Simulation summary

Crystal  Space group  Case  Method  Result  observed
Cu<sub>2</sub>BaO<sub>2</sub>  I4<sub>1</sub>/amd, no. 141  -  rev-vdW-DF2  volume 16.5 Å³ per atom  volume 16.48 Å³/atom (diffraction)
Sn<sub>2</sub>LiP<sub>3</sub>O<sub>10</sub>  P2<sub>1</sub>/c, no. 14  -  HSE06 hybrid DFT  formation energy -2.09 eV/atom  -
wolframite-type manganese molybdate  -  species: O2  r²SCAN+U  reaction energy for O<sub>2</sub> evolution 4.32 eV per molecule; first-stage gravimetric O<sub>2</sub> release capacity 5.0 %  -
CuCoHf  Cmcm, no. 63  -  r2SCAN meta-GGA  formation energy -0.19 eV/atom  -